First-principles data

- MgInAlO4 (R3m): MACE-MPA-0 (machine-learned potential) stiffness matrix element C44 72.91 GPa, Voigt-Reuss-Hill Poisson ratio ν_VRH 0.311, longitudinal wave velocity of the polycrystalline aggregate 7.163 km/s, polycrystalline shear wave velocity 3.752 km/s, elastic-constant Debye temperature TD 553.0 K
- matlockite-type SrFCl (100) surface, 4.2 Å film: r2SCAN+D3(BJ)-ATM+SOC calculated band gap 6.4 eV
- In2AlP2As (Imm2), (100) surface, 8.3 Å film: DFT (r2SCAN) (remark: doubtful: the k-points may have missed a band edge, or a crossing of bands) E_vac − E_CBM 3.8 eV
- PbSnI4 (P2/m), isolated sheet, 1 layer: PBE+D3(BJ) E_vac − E_CBM 3.7 eV
- CuZnSn (Fmmm), (110) surface, 4.5 Å film: DFT (PBEsol) calculated band gap 0.0 eV
- Sc3Zn2InO8 (Cm), neutral oxygen vacancy defect (VO) (site 5 of 8), 28-atom cell, from the pure elements: SevenNet-0+D3(BJ) (machine-learned potential) energy of formation 4.6 eV
- Bi2InSbTe3Se3, neutral antimony-on-bismuth antisite defect (SbBi) (next to 4 Se and 2 Te) in a sheet, 20-atom cell: PBE+D3(BJ) calculated maximum gap around the Fermi energy 0.657 eV, calculated HOMO-LUMO gap 0.657 eV
- NaLiI6O16 (P-4): SevenNet-0 (machine-learned potential) (remark: doubtful: the cell and its end members may not have kept one structure) energy of mixing ΔE_mix (reference states: NaI3O8 and LiI3O8, both in space group P-4) 0.567 meV per atom
- lithium metatantalate (LiTaO3) (Cmcm), (100) facet, 13.2 Å film: DFT-LDA E_vac − E_CBM 4.4 eV
- Ruddlesden-Popper Ba2ZrO4 (I4/mmm): DFT (r2SCAN) atomic volume 17 A^3/atom; vs expt.: volume 17.16 Å³/atom (diffraction)
- MoSeTe (P-6m2), P substituting for Te, 1 in 8: PBE+D3(BJ) unit-cell parameter a 3.366 Å, lattice constant c 13.07 Å, mean distance between the dopant and its 3 nearest neighbours 2.381 Å, relative variation of the volume per atom -2.072 %
- CuAlSiSe4 (C2), silver-on-copper substitution (AgCu), 1 in 6: DFT (PBEsol) (remark: doubtful) DOS within ~0.4 eV of EF 0.287 states/eV per atom